DFT results

Pt6MgAl (space group Fm-3m) / HISS+SOC / average volume per atom: 15 Å³/atom
ordered K₂Sr₂As₀.₅P₀.₅Bi (space group I4mm, tetragonal) / HSEsol / average volume per atom: 40 Å³/atom
lithium indium telluride (space group P3̄m1, trigonal) / PET-OMat-S (machine-learned potential) / average volume per atom: 28 Å³/atom
KLiHgSe2 (space group I-4m2) / r²SCAN / average volume per atom: 26 Å³/atom
Bi2O2Te (space group I4/mmm) / HSE / average volume per atom: 20 Å³/atom
ordered Hg₀.₂Zn₀.₈Te (space group R3m, rhombohedral), +1.5% uniaxial strain along [1-100] / r²SCAN / average volume per atom: 30 Å³/atom
ZrSnPt₃Se₁₀ (space group P3m1, trigonal), at 1.5 GPa / HSE06+D3(BJ) / average volume per atom: 21 Å³/atom
PdAuZn (space group Cm), -2.25% biaxial strain in the (001) plane / HSEsol / average volume per atom: 15 Å³/atom
K₃BrCl₂F₆ (space group C2/m, monoclinic) / HSE / average volume per atom: 24 Å³/atom
YSc₂InN₄ (space group Pmm2, orthorhombic), -2% biaxial strain in the (010) plane / SevenNet-0 (machine-learned potential) / average volume per atom: 12 Å³/atom
LaIr₂Zn₂ (space group I4/mmm, tetragonal) / vdW-DF3-opt2 / average volume per atom: 18 Å³/atom
PdSe2F (space group C2221) / HISS / average volume per atom: 19 Å³/atom
Ag₄SnSb (space group P4/mmm, tetragonal), +0.5% biaxial strain in the (110) plane / OFR2 / average volume per atom: 20 Å³/atom
B8 magnesium telluride / r²SCAN / average volume per atom: 26 Å³/atom; vs expt.: MgTe (P63mc): volume 32.42 Å³/atom (diffraction)
La2Al2S (space group R-3m) / HSE / average volume per atom: 25 Å³/atom
In4P2AsSb (space group P3m1) / GGA-PBEsol / average volume per atom: 28 Å³/atom
HfNi₄ (space group I4/m, tetragonal) / HSE / average volume per atom: 12 Å³/atom
LaSc2F3At6 (space group Cm) / rVV10 / average volume per atom: 29 Å³/atom
NbSi (space group P2₁3, cubic) / r²SCAN / average volume per atom: 16 Å³/atom
NaLiPd₃O₄ (space group Imm2, orthorhombic) / HSE / average volume per atom: 12 Å³/atom
ScZrRuPt (space group F4̄3m, cubic), +2% biaxial strain in the (001) plane / LDA / average volume per atom: 17 Å³/atom
γ-gallium selenide / r²SCAN+D3(BJ) / average volume per atom: 25 Å³/atom; vs expt.: GaSe (P63/mmc): volume 24.13 Å³/atom (diffraction)
CaAgCuSi₂ (space group I4̄m2, tetragonal), at 3 GPa / LDA / average volume per atom: 16 Å³/atom
iridium diboride (space group Pmmn, orthorhombic) / LDA / average volume per atom: 9 Å³/atom
Cu3ZnGa2 (space group P4/mmm) / HSE / average volume per atom: 13 Å³/atom
Nb₅Cr (space group Cmmm, orthorhombic), -1.2% biaxial strain in the (010) plane / HSE / average volume per atom: 17 Å³/atom
Au₂CuPd₂Sn (space group R3m, rhombohedral) / r²SCAN / average volume per atom: 17 Å³/atom
barium aluminum niobate (space group Fm3̄m, cubic) / SCAN+rVV10 / average volume per atom: 13 Å³/atom
PdIn2 (space group I4/mcm) / WC / average volume per atom: 20 Å³/atom
In2GaAl2N5 (space group R3m) / GGA-PBEsol / average volume per atom: 13 Å³/atom
Cs₂AcLaSeS₃ (space group Pm, monoclinic) / HSE / average volume per atom: 35 Å³/atom
ordered K₀.₅Na₀.₅Mg₀.₂₅Zn₀.₇₅P (space group Fmm2, orthorhombic) / GGA-PBEsol / average volume per atom: 21 Å³/atom